Task: estimate the DFT-HSE06 result for NaMgF3 (Pm-3m).
Answer: calculated direct band gap 8.80 eV

Q: What does r2SCAN+rVV10 give for Sr₇Tl₆Br₂ (Cmmm)?
A: The magnetic moment is 0.00 μB/atom.

Q: What does r2SCAN+rVV10 give for Na₄SrSb₂ (R3̄m)?
A: The calculated Kane energy at the minimum direct band gap is 3.56 eV and the calculated absorption onset offset E_onset − Eg is 0.14 eV.

Q: What does DFT-r2SCAN give for Bi₄Ti₃O₁₂ (R3)?
A: The V/N is 12.9 Å^3/atom.
In the lab, Bi4Ti3O12 (Fmmm) shows a volume of 12.97 Å³/atom (diffraction).

Task: estimate the DFT-HSE06 result for CdInPS (Pmn21).
Answer: formation enthalpy -0.54 eV atom⁻¹

Q: What does r2SCAN+rVV10 give for BaCuAs (P63/mmc)?
A: The formation enthalpy is -0.91 eV atom⁻¹.

Task: estimate the DFT-r2SCAN result for YZnAl (P-3m1).
Answer: formation enthalpy -0.49 eV atom⁻¹

Task: estimate the DFT-HSE06 result for tetragonal Cu₂CdGeSe₄.
Answer: formation enthalpy -0.47 eV atom⁻¹

Q: What does r2SCAN+rVV10 give for WC-type ZrTe?
A: The localised surface plasmon Q factor (−ε1/ε2) for 633 nm light is 0.00 and the optical reflectance for 633 nm light is 44 %.

Task: estimate the DFT-r2SCAN result for Hf6Be23 (Fm-3m).
Answer: highest zone-centre vibrational wavenumber excluding the longitudinal-optical (LO) shift 654 cm⁻¹, minimum optical vibrational frequency 45 cm⁻¹ and RMS phonon frequency 448 cm⁻¹

Task: estimate the r2SCAN+rVV10 result for SnIBr (Imma).
Answer: maximum eigenvalue of the hole effective-mass tensor 2.94 m₀, energy separation to the next band at the valence band maximum 0.34 eV, smallest splitting between the lowest and next conduction bands near the conduction band minimum 0.00 eV and minimum splitting between the top two valence bands near the VBM 0.03 eV

Q: What does DFT-r2SCAN give for SrMg₄Ge (Cmcm)?
A: The phonon-limited electrical resistivity at 300 K in the lowest-resistivity direction is 10.84 μΩ cm, the resistivity anisotropy ρ_max/ρ_min is 17.02, the r2SCAN electron-phonon resistivity at 77 K in the Ziman approximation is 2.77 μΩ cm, the phonon-limited (1/ρ)(dρ/dT) at T = 300 K from r2SCAN is 0.367 % per K, the Drude mean free time of electrons at 300 K from the r2SCAN functional is 18.9 fs and the plasma energy ħω_p (r2SCAN) is 3.74 eV.

Q: What does DFT-r2SCAN give for ordered K₀.₇Na₀.₃Cl (R3̄m)?
A: The V/N is 28.2 Å^3/atom.

Task: estimate the r2SCAN+rVV10 result for AgInTe₂ (Pmc2₁).
Answer: magnetic moment 0.00 μB/atom

Task: estimate the DFT-HSE06 result for Pb₂GaNbO₆ (R3).
Answer: calculated direct band gap 4.00 eV and calculated band gap in the presence of spin-orbit coupling 3.54 eV

Task: estimate the HSE06 with spin-orbit coupling result for PaPS (P2₁/c).
Answer: calculated energy band gap 0.97 eV

Q: What does crystal optics for second-harmonic generation (r2SCAN+rVV10's bands, shifted to HSE06's gap) give for SrHgCl₄ (I4̄2m) (wavelength: 1550)?
A: The birefringence Δn at 1550 nm is 0.012 and the shortest wavelength generated by phase-matched frequency doubling is 972 nm.

Q: What does DFT-r2SCAN give for NaCa (Pm3̄m)?
A: The ρ_calc is 1.32 g/cc, the energy relative to competing phases is 78 meV per atom, the cohesive energy Ec is 1.50 eV atom⁻¹ and the density of states at the Fermi level is 0.73 per eV per atom.

Task: estimate the DFT-HSE06 result for AgSrTeF (P4/nmm).
Answer: calculated direct band gap 2.29 eV

Task: estimate the Boltzmann equation in r2SCAN result for CsUTaO₆ (Pnma) (temperature: 300).
Answer: avg. lattice thermal conductivity (LTC) at 300 K with the r2SCAN meta-GGA 1.36 W/m·K, smallest principal value of the lattice thermal conductivity tensor at 300 K from the Boltzmann transport equation with r²SCAN 1.32 W/m·K, κL anisotropy (max/min) at 300 K from the r²SCAN phonon BTE 1.06, mean relative phonon linewidth at 300 K (r2SCAN) 4.2 % and Wigner coherence term as a fraction of the total lattice thermal conductivity at 300 K (r2SCAN, Boltzmann transport) 36 %

Q: What does DFT-r2SCAN give for TaPt₂ (Immm)?
A: The ρ_calc is 20.01 g/cc, the energy relative to competing phases is 17 meV per atom, the cohesive energy Ec is 7.24 eV atom⁻¹ and the density of states at the Fermi level is 0.50 per eV per atom.

Task: estimate the Boltzmann transport with scattering in proportion to the density of states (r2SCAN's bands fitted to HSE06's, with spin-orbit coupling) result for RbKCu2H4 (P2/c).
Answer: Seebeck coefficient at 600 K and an electron concentration of 10²¹ cm⁻³ with a scattering rate proportional to the density of states -17 μV K⁻¹ and Seebeck coefficient α with DOS-proportional scattering at a p-type doping level of 10²¹ cm⁻³ and 600 K 115 μV K⁻¹

Q: What does DFT-r2SCAN give for NaOH·H₂O (Pna2₁)?
A: The V/N is 8.8 Å^3/atom.

Q: What does r2SCAN+rVV10 give for Rb4Ag2PbBi (Amm2)?
A: The V/N is 38.9 Å^3/atom.

Task: estimate the DFT-r2SCAN result for α-TiO.
Answer: ρ_calc 4.95 g/cc, energy relative to competing phases 55 meV per atom, cohesive energy Ec 6.51 eV atom⁻¹ and density of states at the Fermi level 0.12 per eV per atom
In experiments on it, the density is 4.93 g/cm³ (α, monoclinic, theoretical density). In experiments on TiO (phase not stated), the cohesive energy is 1238.8 kJ/mol (atomisation enthalpy at 298 K).

Task: estimate the r2SCAN+rVV10 result for KB₂F₇ (C2).
Answer: ρ_calc 2.39 g/cc, energy relative to competing phases 21 meV per atom and cohesive energy Ec 5.13 eV atom⁻¹

Q: What does r2SCAN+D4 give for NbOBr2 (P-1)?
A: The V/N is 23.3 Å^3/atom.

Q: What does r2SCAN+D4 give for GaTeCl (P6₃mc)?
A: The magnetic moment is 0.00 μB/atom.

Q: What does phonons alone in r2SCAN, at 300 K give for tetragonal ZrH₂?
A: The electronic mean free path ℓ at T = 300 K calculated with r²SCAN is 13.8 nm.

Q: What does r2SCAN, from the Fermi surface give for Th5Sn3 (P63/mcm)?
A: The ⟨ωp⟩ is 2.68 eV.

Q: What does PBE, for the best-conducting or the mean polarisation give for Rb₂C₆H (R3̄m) (wavelength: 1064, thickness: 10)?
A: The ħω_p of the lowest plasmon (most conductive polarisation or polarisation average) is 2.27 eV.

Q: What does DFT-r2SCAN give for CaTe₃ (Im3̄m)?
A: The V/N is 33.0 Å^3/atom.